Simulation summary

With DFT-HSE06, we obtain for Al-site Hf (Hf<sub>Al</sub>) in CuAlTe<sub>2</sub> in I-42d (dopant: Hf, 10%) an a of 6.074 Å, a unit-cell parameter c of 12.14 Å, a mean dopant-site bond length (CN = 4) of 2.778 Å and a volumetric strain based on volume per atom of 1.185 %.

With DFT-r2SCAN, we obtain for Ba<sub>6</sub>MgPbO<sub>2</sub> in Fm-3m a heat of formation of -1.34 eV per atom.

Calculations on Si-site Co (Co<sub>Si</sub>) in Cu<sub>2</sub>SiS<sub>3</sub> in Cmc2<sub>1</sub> (dopant: Co, 25%) with DFT-r2SCAN (remark: doubtful: the moment doesn't fit the electron count, so bands are partly filled on this k-mesh) yield a calculated largest energy gap near the Fermi level of 0.590 eV and a calculated ε(lowest unoccupied) − ε(highest occupied) of 0.000 eV. When undoped Cu2SiS3 (Cc) is measured, the band gap is 2.56 eV (powder).

Calculations on β-LaYbS<sub>3</sub> with r2SCAN+D3(BJ)-ATM yield an electronic density of states near the Fermi level (within about 0.4 eV) of 2.567 states/eV per atom.